Simulation summary

* CsAgTe in P6_3/mmc, no. 194: HSE06 hybrid DFT calculated least direct gap 1.46 eV, calculated band gap with spin-orbit coupling 1.26 eV
* PbFCl-type lanthanum fluorosulfide: HSE06 hybrid DFT calculated least direct gap 2.41 eV; vs experiment: optical gap 2.8 eV (at an unstated temperature)